First-principles data

Within HSE06, MnSbS2Cl (Pnma) (remark: not the ground state) is found to have a theoretical largest E_g near the Fermi energy of 2.160 eV, a theoretical electronic gap between occupied and empty levels of 2.160 eV and a largest atomic spin magnetic moment of 4.568 μ_B.
A neutral P vacancy (site 3 of 4) in InGa6P7 (P1) (28-atom cell) was studied in HSE06, where its theoretical largest E_g near the Fermi energy equals 1.082 eV and its theoretical electronic gap between occupied and empty levels equals 0.000 eV.
Cl substituting for O (site 3 of 4) in SrZrGe2O7 (C2) (1 in 21) was studied in BLYP, where its theoretical largest E_g near the Fermi energy equals 2.433 eV and its theoretical electronic gap between occupied and empty levels equals 0.457 eV.
V substituting for Sb (site 2 of 2) in GeSb2Te4 (R3m) (1 in 8) was studied in MN15 (remark: doubtful: the moment doesn't fit the electron count, so bands are partly filled on this k-mesh), where its theoretical largest E_g near the Fermi energy equals 0.463 eV, its theoretical electronic gap between occupied and empty levels equals 0.000 eV, its total magnetization of the cell equals 2.5 μ_B and its largest atomic spin magnetic moment equals 2.659 μ_B.
Ga_Sb^× (site 1 of 2) in Ga2PSb (P1) (32-atom host supercell) was studied in r²SCAN+SOC, where its theoretical largest E_g near the Fermi energy equals 0.319 eV and its theoretical electronic gap between occupied and empty levels equals 0.000 eV.
chalcopyrite magnesium silicon phosphide was studied in ωB97X, where its theoretical largest E_g near the Fermi energy equals 6.529 eV and its theoretical electronic gap between occupied and empty levels equals 6.529 eV. Experiment gives it a band gap of 2.34 eV (chalcopyrite, UV-vis-NIR transmittance).
P_S (site 2 of 3) in Zn2Cd3S5 (C2) (20% P-doped) was studied in HSE06, where its theoretical largest E_g near the Fermi energy equals 2.141 eV and its theoretical electronic gap between occupied and empty levels equals 0.000 eV.
Within HSE06, Pb2CsF5 (I4/mmm) is found to have a theoretical largest E_g near the Fermi energy of 4.925 eV and a theoretical electronic gap between occupied and empty levels of 4.925 eV.
Within RS-DDH, Sn2Hf2S7Se (P3m1) is found to have a theoretical largest E_g near the Fermi energy of 1.571 eV and a theoretical electronic gap between occupied and empty levels of 1.571 eV.
V_Cd^× (site 4 of 4) in ZnCd4Te5 (Cm) (30-atom host supercell) was studied in r²SCAN, where its theoretical largest E_g near the Fermi energy equals 1.333 eV and its theoretical electronic gap between occupied and empty levels equals 0.000 eV. Measurements on Cd0.8Zn0.2Te (alloy, F-43m) find an optical gap of 1.57 eV (300 K, transmission cut-on energy, optical transmission).
Within LAK, Be_Mg (site 3 of 3) in Mg5P8 (C2/m) (1 in every 20 substituted) is found to have a theoretical largest E_g near the Fermi energy of 1.104 eV and a theoretical electronic gap between occupied and empty levels of 1.104 eV.
Ca substituting for K in β-KP2SbSe6 (P21) (1 in 4) was studied in HSE06, where its theoretical largest E_g near the Fermi energy equals 2.091 eV and its theoretical electronic gap between occupied and empty levels equals 0.000 eV.
SnGe3Se3Te (R3m) was studied in HSE06, where its theoretical largest E_g near the Fermi energy equals 0.479 eV and its theoretical electronic gap between occupied and empty levels equals 0.479 eV.
Ti substituting for Y (site 2 of 2) in Y2ZnO4 (C2/m) (1 in 8) was studied in PBEsol, where its theoretical largest E_g near the Fermi energy equals 1.709 eV and its theoretical electronic gap between occupied and empty levels equals 0.084 eV.
V_Sn^× (site 2 of 2) in Sn3Al2Zn3N8 (P-4) (32-atom host supercell) was studied in DD-r²SCANH, where its theoretical largest E_g near the Fermi energy equals 0.734 eV, its theoretical electronic gap between occupied and empty levels equals 0.734 eV, its total magnetization of the cell equals 4 μ_B and its largest atomic spin magnetic moment equals 0.664 μ_B.
Within HSE06, Ga_Ge in Na2GeS3 (P21/c) (25% Ga-doped) is found to have a theoretical largest E_g near the Fermi energy of 3.040 eV, a theoretical electronic gap between occupied and empty levels of 0.395 eV, a total magnetization of the cell of 1 μ_B and a largest atomic spin magnetic moment of 0.419 μ_B.
Sr_Na^× in RuSr2NaO6 (P21/c) (40-atom host supercell) was studied in B3LYP (remark: doubtful), where its theoretical largest E_g near the Fermi energy equals 0.763 eV.
Within HSE12s, Al3B2As5 (Cm) is found to have a theoretical largest E_g near the Fermi energy of 1.375 eV and a theoretical electronic gap between occupied and empty levels of 1.375 eV.
Within DD-RSH-CAM, zinc-blende gallium arsenide (F-43m) is found to have a theoretical largest E_g near the Fermi energy of 1.253 eV and a theoretical electronic gap between occupied and empty levels of 1.253 eV. Measurements on it find a band gap of 1.42 eV (zincblende, 300 K, spectroscopic ellipsometry).
Within DD-RSH-CAM, Hg_In in InScF4 (C2/c) (1 in every 6 substituted) (remark: doubtful: a hybrid seldom loses a moment, so this one has probably kept a false state from its start) is found to have a theoretical largest E_g near the Fermi energy of 2.799 eV, a theoretical electronic gap between occupied and empty levels of 0.000 eV, a total magnetization of the cell of 0.000 μ_B and a largest atomic spin magnetic moment of 0.000 μ_B.
Within PBEsol, Al7P2As5 (Imm2) (remark: doubtful: it relaxed to a cell whose proportions differ from the given one's by over 8%) is found to have a theoretical largest E_g near the Fermi energy of 1.198 eV and a theoretical electronic gap between occupied and empty levels of 1.198 eV.
Ru_Si (site 5 of 5) in silicon carbide (P3m1) (1 in every 20 substituted) was studied in DD-PBE0, where its theoretical largest E_g near the Fermi energy equals 1.434 eV and its theoretical electronic gap between occupied and empty levels equals 1.434 eV. Measurements on undoped SiC (3C) find a band gap of 2.3 eV (indirect; same value listed for 0 K and room temperature).
V_Al^× (site 2 of 3) in Al3Ga4InN8 (Cm) (32-atom host supercell) was studied in r²SCANh (remark: doubtful: the moment doesn't fit the electron count, so bands are partly filled on this k-mesh), where its theoretical largest E_g near the Fermi energy equals 0.942 eV, its theoretical electronic gap between occupied and empty levels equals 0.000 eV, its total magnetization of the cell equals 2 μ_B and its largest atomic spin magnetic moment equals 0.586 μ_B.
Within r²SCAN, Pb_Mg in wolframite-type magnesium molybdate (1 in every 4 substituted) is found to have a theoretical largest E_g near the Fermi energy of 1.801 eV and a theoretical electronic gap between occupied and empty levels of 1.801 eV. In the lab, undoped MgMoO4 (C2/m) shows a band gap of 4.97 eV (single crystal, optical absorption edge).
Te substituting for Se in plumboselite (Pb3SeO5) (Cmc21) (1 in 4) was studied in HSE06, where its theoretical largest E_g near the Fermi energy equals 3.474 eV and its theoretical electronic gap between occupied and empty levels equals 3.474 eV.
Within HSE06, LaKGeS4 (P21) is found to have a theoretical largest E_g near the Fermi energy of 3.550 eV and a theoretical electronic gap between occupied and empty levels of 3.550 eV. In the lab, it shows a band gap of 3.4 eV (monoclinic).
Within vdW-DF3-opt1, Sb_Sn (site 1 of 2) in SnMgO2 (Pmm2) (1 in every 6 substituted) is found to have a theoretical largest E_g near the Fermi energy of 1.057 eV and a theoretical electronic gap between occupied and empty levels of 0.000 eV.
Within HSE06, B_Li in ilmenite-type lithium niobate (R-3) (12.5% B-doped) is found to have a theoretical largest E_g near the Fermi energy of 4.449 eV and a theoretical electronic gap between occupied and empty levels of 0.788 eV. Measurements on undoped LiNbO3 (trigonal, R3c) find a band gap of 4.0 eV.
Ba_La in Ni2LaO4 (C2/c) (1 in every 4 substituted) was studied in HISS (remark: doubtful: the cell isn't fully relaxed), where its theoretical largest E_g near the Fermi energy equals 1.078 eV, its theoretical electronic gap between occupied and empty levels equals 1.078 eV, its total magnetization of the cell equals 5 μ_B and its largest atomic spin magnetic moment equals 0.892 μ_B.
Within PBEsol, TlNaK2I4 (P2/m) is found to have a theoretical largest E_g near the Fermi energy of 3.196 eV and a theoretical electronic gap between occupied and empty levels of 3.196 eV.
Bi_Te in ZnFr2Te2 (C2/c) (1 in every 12 substituted) was studied in HSE06 (remark: doubtful), where its theoretical largest E_g near the Fermi energy equals 1.020 eV.
Within PBEsol, V_Cs^× in BeCsBr3 (R3m) (35-atom host supercell) is found to have a theoretical largest E_g near the Fermi energy of 4.311 eV and a theoretical electronic gap between occupied and empty levels of 0.000 eV.